DFT results

compound	space group	system	functional	remark	result	measured
Ge1 Si4 Sn3	P2	shear strain of +2.25% between the [001] and [010] directions	GFN1-xTB (tight binding)	-	E_strain 0.588 meV/atom; shear stress component 0.367 GPa	-
Al2 Ga1 In1 N4	P3m1	-	DFT (LDA)	-	computed minimum direct energy gap 1.416 eV	-
α-quartz SiO2	P3221	+1% uniaxial strain along [0001]	MACE-MPA-0 (machine-learned potential)	-	E_strain 0.375 meV/atom; uniaxial stress (+ tensile, − compressive) 0.907 GPa	-
Hf2Zr3NbN6	P3m1	-	WC	-	density of states N(E) averaged over approximately E_F ± 0.4 eV 0.294 states/eV per atom	-
Mo1 N1 Ti1	I4_1md	ε_[100] = -1.2%, uniaxial	DFT-PBEsol	-	cell parameter along the c axis 8.154 Å; ρ 7.386 g/cm^3; mean nearest-neighbor separation 2.038 Å; d_min(N–first shell) 2.018 Å; longest N–neighbour distance in the first coordination sphere 2.103 Å; mean transverse strain ε_trans 0.615 %	-
Al3 Au1 La1	I4mm	-	SevenNet-0 (machine-learned potential)	-	lowest optical phonon frequency at Γ (imaginary shown as negative) 61.80 cm^-1	-
spinel CdCo2O4	-	-	DFT-r2SCAN	-	net magnetic moment μ 0.00 μ_B/atom	-
Au1 Bi1 Cl4	Cmmm	-	DFT (LDA)	doubtful	harmonic average of the effective mass of holes over crystal directions 1.316 m₀	-
WTiS2Se2	P3m1	-	rev-vdW-DF2	-	V/N 19.6 A^3/atom	-
beta-MnO2	P42/mnm	+4.5% shear strain between [100] and [001]	SevenNet-l3i5 (machine-learned potential)	-	E_strain 5.500 meV/atom; shear stress component 4.053 GPa	-
FeSi	P63/mmc	started as NiAs type	DFT (LDA)	-	density of states N(E) averaged over approximately E_F ± 0.2 eV 0.890 states/eV per atom; mean Fermi velocity ⟨v_F⟩ 3.326 10⁵ m/s; spin polarisation in the vicinity of the Fermi level 3.70 %; total-energy difference E − E_P213 182.2 meV/atom	-
tetragonal zircon BiVO4	I41/amd	at 6 GPa	DFT-PBEsol	-	V/N 13.6 A^3/atom	BiVO4 (I41/amd) at ambient pressure: volume = 14.63 Å³/atom (diffraction)
C1 Ta1	P6_3/mmc	-	revPBE	-	density of states N(E) averaged over approximately E_F ± 0.2 eV 0.416 states/eV per atom; mean Fermi velocity ⟨v_F⟩ 4.736 10⁵ m/s	-
Al1 As1 Ga1 Sb1	R3m	-	PET-OMat-S (machine-learned potential)	-	Hill-averaged shear modulus G_H 32.48 GPa; VRH Young's modulus 81.40 GPa; elastic constant C11 105.6 GPa; elastic constant C12 33.53 GPa; elastic constant C13 26.66 GPa; elastic constant C33 110.0 GPa	-
PbGe3Se4	Pm	-1.5% biaxial strain in the (001) plane	DFT (LDA)	-	E_strain 3.153 meV/atom; mean in-plane stress σ_∥ (positive = tensile) -1.461 GPa	-
Cu1 Mn6 Pt5	Pmmm	-1.6% (010) biaxial strain	DFT-PBE	-	net magnetic moment μ 2.11 μ_B/atom	-